Simulation summary

* Co1 Mn1 Ru1 Sn1 (Pmmm): HSE06 (remark: doubtful) E_form -0.21 eV per atom
* Al3 Nb2 Pt1 (P6_3/mmc), in the unit cell of Nb2NiAl3: r²SCAN nearest-neighbor distance averaged over all atoms 2.573 angstrom, average of the 6 shortest interatomic distances from the Pt site 2.475 angstrom
* Zr8LiPdAg2 (I4/mmm): PET-OMat-S (machine-learned potential) E_form -0.16 eV per atom
* Y2AsO2 (I4/mmm): SCAN+rVV10 volume per atom 18.0 Å3/atom
* Fe1 Te1 (Fm-3m): AM05 (remark: not the ground state; without LO-TO splitting) top zone-centre optical mode 149 1/cm
* C2 S1 Se1 Y4 (P-6m2): HSE06 (remark: doubtful) calculated smallest direct gap 0.984 eV
* Mo1 Te4 V1 (P-6m2): optB86b-vdW E_form -0.28 eV per atom
* Al1 Mn1 Ni1 Ru1 (F-43m): AM05 Debye temperature derived from elastic moduli 502.0 K
* In5PAs3Sb (R3m): vdW-DF3-opt2 E_form -0.14 eV per atom
* Au1 Ta1 (Pmmn): TPSS D(E) averaged from about 0.2 eV below to about 0.2 eV above EF 0.479 states/eV per atom, avg. Fermi velocity vF 4.342 10⁵ m/s
* scheelite-type LuVO4, (110) in-plane biaxial strain of -1%: r²SCAN (remark: without LO-TO splitting) top zone-centre optical mode 851 1/cm [measured: unstrained LuVO4 (I41/a): highest zone-centre phonon = 830 cm⁻¹ (Raman)]
* Al4 Nb3 Ti1 (Pm): r2SCAN-L E_form -0.33 eV per atom
* Ga1 Hg2 Na1 Te4 (I-42m): GGA-PBEsol C44 6.89 GPa, Voigt-Reuss-Hill Poisson ratio ν_VRH 0.398, longitudinal wave speed cL in a polycrystal 2.644 km/s, transverse sound velocity vt of the polycrystalline aggregate 1.088 km/s, Debye temperature derived from elastic moduli 113.1 K
* Co1 Hf4 Pd1 (P4/mmm): rev-vdW-DF2 D(E) averaged from about 0.2 eV below to about 0.2 eV above EF 0.846 states/eV per atom, spin polarization around the Fermi energy -9.58 %, maximum local spin moment 0.478 μ_B
* Cu2 Ni1 P4 Pt1 Sr4 (Imm2), (001) in-plane biaxial strain of -2%: r2SCAN+SOC calculated E_gap 0.00 eV
* W2MoPd (P4/mmm): r²SCAN E_form 0.28 eV per atom
* scheelite-type ScVO4, (110) in-plane biaxial strain of -2%: GGA-PBEsol static dielectric constant 25.3
* Ba1 Pt1 Sn1 Zn2 (I4mm): PET-OMat-S (machine-learned potential) lowest zone-centre optic mode frequency (negative when imaginary) 43.14 1/cm
* Al1 K1 Se2 (R-3m): r²SCAN harmonic mean of the directional hole effective masses 0.570 mₑ
* α-SrSiO3 (C2/c), +1.6% biaxial strain in the (100) plane: r²SCAN volume per atom 15.2 Å3/atom [measured: unstrained SrSiO3 (C2/c): volume = 14.87 Å³/atom (293 K, diffraction)]
* Pb3 S4 Sn1 (C2/m), (001) in-plane biaxial strain of -0.75%: r2SCAN+SOC E(ε) − E(0) 0.911 meV/atom, average in-plane stress (σxx + σyy)/2 (tensile > 0) -0.779 GPa
* Cu3 Ni1 Ti4 (P4mm): LDA D(E) averaged from about 0.2 eV below to about 0.2 eV above EF 0.621 states/eV per atom
* Ag5 Sn1 (R32): mBEEF (remark: doubtful: it includes the strain energy of another functional's geometry) E_form -0.03 eV per atom
* Hf5 O6 Zr1 (P-6): HSE06 mixing enthalpy with respect to P-62m ZrO and P-62m HfO -4.260 meV/atom
* Ag1 Ba1 Mg2 Zn1 (I4mm): SevenNet-l3i5 (machine-learned potential) lowest zone-centre optic mode frequency (negative when imaginary) 68.90 1/cm
* Al1 As1 B5 P5 (Pm), ε_[010] = -1%, uniaxial: AM05 D(E) averaged from about 0.4 eV below to about 0.4 eV above EF 0.074 states/eV per atom
* Co1 La2 Sn1 (R3m): LDA volume per atom 24.3 Å3/atom
* Hf1 In2 (P4/mmm): LDA D(E) averaged from about 0.4 eV below to about 0.4 eV above EF 0.696 states/eV per atom
* kesterite-type Cu2ZnSnS4, ε_[001] = +1%, uniaxial: HSE06 calculated E_gap 1.44 eV
* ordered Ba2Sb0.75P0.25 (Amm2): r²SCAN E_form -1.04 eV per atom
* F6 Na2 Ti1 (P-31m): SCAN0 calculated smallest direct gap 8.374 eV
* W3Ni2 (C2/m): SevenNet-l3i5 (machine-learned potential) G_VRH 50.97 GPa, Young's modulus (Voigt–Reuss–Hill average) 142.3 GPa, Voigt-Reuss-Hill Poisson ratio ν_VRH 0.396, longitudinal wave speed cL in a polycrystal 4.328 km/s, transverse sound velocity vt of the polycrystalline aggregate 1.794 km/s, Debye temperature derived from elastic moduli 250.6 K